Simulation summary

Task: estimate the MACE-MPA-0 (machine-learned potential) result for antiperovskite Co3MgC (Pm-3m, No. 221).
Answer: average volume per atom 11 Å³/atom

Q: What does SevenNet-l3i5 (machine-learned potential) give for AgRbBr2 (P-3m1, No. 164)?
A: The average volume per atom is 33 Å³/atom.

Task: estimate the DFT (LDA) result for BaPbZr2O6 (Pmm2) (+3% biaxial strain in the (001) plane).
Answer: average volume per atom 15 Å³/atom

Q: What does DFT-PBEsol give for TaBiO4 (Cmmm, No. 65)?
A: The average volume per atom is 14 Å³/atom.
In experiments on TaBiO4 (Pnna), the volume is 13.72 Å³/atom (diffraction).

Q: What does PET-MAD-S 1.6 (machine-learned potential) give for MoCSi (I4mm, No. 107) (+2% biaxial strain in the (001) plane)?
A: The average volume per atom is 13 Å³/atom.

Q: What does DFT-r2SCAN give for FeIn2F4 (I4/mmm, No. 139)?
A: The average volume per atom is 17 Å³/atom.

Task: estimate the DFT-PBE result for NbTa2C3 (P-6, No. 174).
Answer: average volume per atom 12 Å³/atom

Q: What does MACE-MPA-0+D3(BJ) (machine-learned potential) give for Zn3CdO4 (P1, No. 1)?
A: The average volume per atom is 13 Å³/atom.

Q: What does PBE+D3(BJ) give for MoWS4 (P-6m2, No. 187) (at 1.5 GPa)?
A: The average volume per atom is 17 Å³/atom.

Task: estimate the DFT-PBE result for HfSiO4 (P21/m, No. 11).
Answer: average volume per atom 11 Å³/atom
When HfSiO4 (I41/amd) is measured, the volume is 10.73 Å³/atom (diffraction).

Task: estimate the DFT-PBEsol result for zinc-blende ZnS (F-43m, No. 216) (+2.4% uniaxial strain along [111]).
Answer: average volume per atom 19 Å³/atom
As measured, unstrained ZnS (F-43m) has a volume of 19.78 Å³/atom (diffraction).

Task: estimate the SevenNet-l3i5 (machine-learned potential) result for Tl (P63/mmc) (at 3 GPa).
Answer: average volume per atom 28 Å³/atom
In experiments on Tl (P63/mmc) at ambient pressure, the volume is 28.57 Å³/atom (297 K, diffraction).